First-principles data

[HSEsol] Cu3Au-type CrPt3, substitutional Ge on the Pt site, with 4.17% germanium (remark: doubtful: the cells may be in different spin or electronic states, so their differences needn't come from the stated change): D(E) averaged from about 0.4 eV below to about 0.4 eV above EF = 0.533 states/eV per atom, spin polarisation of the electronic states near the Fermi level = 31.36 %, cell spin magnetic moment = 25.75 Bohr magnetons, maximum spin magnetic moment on a single atom = 3.441 Bohr magnetons
[r2SCAN meta-GGA] HfZrTiS3Se3 [Cm, #8]: computed energy gap = 0.43 eV
[r2SCAN meta-GGA] K2SrCr2O8 [R-3m, #166], neutral missing Cr atom, calculated in a cell of 26 atoms (remark: doubtful: the cell's symmetry or starting geometry may have kept it from a lower structure): mean outward NN displacement Δr around the defect = -0.352 Å, max. displacement of host atoms = 0.366 Å
[HSEsol+SOC] Au2Sn3(10-11) surface [R-3c, #167], 11.7 Å thick layer: computed energy gap = 0.00 eV
[r2SCAN+SOC] Sc6RuGa2(10-10) surface [P-62m, #189], 19.8 Å thick layer (remark: doubtful: it includes the strain energy of another functional's geometry): surface energy σ = 1.35 J m-2
[DFT (PBEsol)] Ga5N2As2Sb [R3m], (11-20) surface, 7.4 Å film: EA = 3.85 eV
[BEEF-vdW] Ba4In2O(001) surface [I4_1/amd, #141], 22.8 Å thick layer: D(E) averaged from about 0.2 eV below to about 0.2 eV above EF = 0.881 states/eV per atom
[optB88-vdW] La2NiPdZn [Cm]: D(E) averaged from about 0.4 eV below to about 0.4 eV above EF = 0.836 states/eV per atom
[PET-OMAD-S (machine-learned potential)] Ba9In4 [I4/m], (101) surface, 16.2 Å film: surface energy σ = 0.30 J m-2
[HSE06 hybrid DFT] Pd2Au8Ag(001) surface [C2/m, #12], 12.3 Å thick layer: D(E) averaged from about 0.2 eV below to about 0.2 eV above EF = 0.256 states/eV per atom
[DFT (PBEsol)] Bi2S2Se, neutral Se vacancy in a sheet, 35-atom cell, from the pure elements: ΔEf = 1.98 eV
[r2SCAN meta-GGA] Hf3ZrO [P1, #1], substitutional N on the O site (next to 5 Hf and 1 Zr), 1/6 substitution: substitution energy = 1.63 eV
[DFT-LDA] montebrasite (LiHAlPO5), neutral missing Al atom (site 1 of 2), calculated in a cell of 36 atoms: cell spin magnetic moment = 2.999 Bohr magnetons
[TM] Hf3Rh2PdGaAl2 [Cm, #8], substitutional Mn on the Rh site, 1/6 substitution: D(E) averaged from about 0.4 eV below to about 0.4 eV above EF = 0.510 states/eV per atom
[HSE06 hybrid DFT] Sc4Ag2ZnAl [R-3m, #166], neutral Al-on-Sc antisite defect (8-fold site), relative to the pure elements, supercell of 32 atoms (remark: doubtful: it includes the strain energy of another functional's geometry): ΔEf = 0.58 eV
[r2SCAN meta-GGA] Hf2ZrIn3(010) surface [Cmmm, #65], 13.1 Å thick layer: surface energy σ = 1.42 J m-2
[r2SCAN+SOC] δ3-MoN, substitutional Li on the Mo site (site 1 of 2), 1/16 substitution (remark: doubtful: a reported test of magnetic order or of stability may not show what is said of it): substitution energy = -0.75 eV
[MS0] Ge2STe [Pmc2_1, #26], substitutional Ga on the Ge site (next to 1 S), 1/16 substitution (remark: doubtful: it includes the strain energy of another functional's geometry): substitution energy = -0.03 eV
[HSE12s] AlPSiS, neutral Si-on-Al antisite defect in a sheet, calculated in a cell of 48 atoms (remark: doubtful): EA = 4.29 eV
[PET-OMat-S (machine-learned potential)] Sc3Mn2IrSn2Ge [Pm, #6]: E_f = -0.52 eV/atom
[DD-RSH-CAM] Mg2TiSiN4 [Pmn2_1, #31]: computed energy gap = 4.80 eV
[r2SCAN+rVV10] hexagonal perovskite Ba5Ta4O15, substitutional In on the Ta site (3-fold site), 1/4 substitution: computed widest band gap in the vicinity of the Fermi level = 2.131 eV, computed energy gap between occupied and unoccupied states = 0.000 eV; vs experiment: undoped Ba5Ta4O15 (P-3m1): band gap 3.98 eV (powder, UV-vis diffuse reflectance)
[HSE06 hybrid DFT] alpha-Ga2O3: computed minimum direct band gap = 4.886 eV; vs experiment: smallest direct gap 5.32 eV (corundum)
[r2SCAN meta-GGA] Y10In3Te3 [P-62m, #189], substitutional S on the Te site, 1/6 substitution: lattice parameter along the a axis = 8.948 Å, lattice constant c = 6.434 Å, mean dopant-site bond length (CN = 11) = 3.312 Å, relative change in volume per atom = -1.459 %
[HSE06 hybrid DFT] CaZnAsCl, substitutional Te on the Cl site in a sheet, 1/8 substitution (remark: doubtful: it includes the strain energy of another functional's geometry): substitution energy = 3.28 eV
[r2SCAN meta-GGA] VSi2O6 [C2/c, #15]: E_f = -2.82 eV/atom
[PBEsol+SOC] monoclinic Ba2CoSi2O7, neutral interstitial H, calculated in a cell of 24 atoms: cell spin magnetic moment = 4.994 Bohr magnetons, maximum spin magnetic moment on a single atom = 2.492 Bohr magnetons, magnitude of the largest atomic orbital magnetic moment = 0.192 Bohr magnetons
[DFT (PBEsol)] Nb2AlC MAX phase [P63/mmc], F substituting for C, 1 in 8: D(E) averaged from about 0.4 eV below to about 0.4 eV above EF = 0.365 states/eV per atom
[PET-MAD-S 1.6 (machine-learned potential)] ScPtAgIn [F-43m], (110) surface, 11.6 Å film: surface energy σ = 1.12 J m-2
[PBEsol+DMFT] FeCo2Ni [P4/mmm]: maximum long-time d-shell magnetic moment in the paramagnetic phase = 2.071 Bohr magnetons, largest instantaneous d-shell magnetic moment = 2.492 Bohr magnetons
[r2SCAN meta-GGA] MgY2Pt3Ge4 [P-4m2, #115], neutral missing Y atom, relative to the pure elements, supercell of 30 atoms: ΔEf = 4.49 eV
[PET-OMat-S (machine-learned potential)] Hf4MnFe3 [P4/mmm, #123]: K0 = 166 GPa